DFT results

formula, space group, system, method, remark, result, lab value
HfO₄Si, Cmmm, "V(Si)[0], 24-atom supercell, elemental reference states", PBEsol, -, formation energy 12.38 eV, -
CuAu-I-type GaSb₀.₅As₀.₅, -, -, PET-OMat-S (machine-learned potential), -, highest zone-centre vibration of the computed cell 230.6 cm⁻¹, -
MgO₃Si, C2/m, "(100) facet, t_film = 20.7 Å", PBEsol, -, surface energy 1.13 J/m2, -
NaSbTe₂, R3̄m, -, PET-OMat-S+D3(BJ) (machine-learned potential), -, volume 30.3 Å³/atom, -
C₂SiTi, P6₃mc, "(112̄0) facet, t_film = 8.1 Å", PBE, -, ionization energy 4.32 eV, -
NaPSn, P6₃mc, "(112̄0) facet, t_film = 3.8 Å", LDA, -, surface energy 0.60 J/m2, -
Au₃K₃Sb₂, R3̄m, -, r²SCAN+D3(BJ), -, formation energy -0.53 eV/atom, -
IrPtAl2, P4/mmm, "neutral Al-on-Pt antisite, 32-atom cell, from the pure elements", PBE, -, formation energy 1.94 eV, -
Ni₃PtSi₄, Pm, "Pt(Ni)[0] (site 3 of 3), calculated in a cell of 32 atoms", PBEsol, -, mean outward shift of the defect site's first shell of neighbours 0.068 Å; largest shift of a host atom 0.114 Å, -
AgLiTe, F4̄3m, "(110) facet, t_film = 6.9 Å", PBE, -, electron affinity 3.55 eV, -
FeMnPdSi, F4̄3m, "(110) facet, t_film = 4.1 Å", RPBE, -, calculated band gap 0.00 eV, -
Si₄VW, C2/m, "(100) facet, t_film = 15.7 Å", MACE-MPA-0 (machine-learned potential), -, surface energy 1.84 J/m2, -
ordered Ba₀.₇₅Sr₀.₂₅F₂, Pm3̄m, -, LDA, -, volume 17.7 Å³/atom, -
rhombohedral LaAlO3, R-3c, -, PBEsol, -, volume 10.8 Å³/atom, volume = 11.05 Å³/atom (diffraction)
rhombohedral Bi, R-3m, "(11-20) surface, 4.6 Å film", PBE, -, work function 4.03 eV, Bi (R-3m): work function = 4.25 eV (photoelectric)
MgZnO2, R-3m, "neutral Mg vacancy, under -1.6% of biaxial strain in the (0001) plane ({111} on the underlying cubic axes), 28-atom cell, from the pure elements", LDA, doubtful, formation energy 7.57 eV, -